Benchmark for C2O2N2Br2 (P212121)

Volume
- calculated, r2SCAN+rVV10: 17.95 Å³/atom
- measured: 18.27 Å³/atom (90 K, diffraction)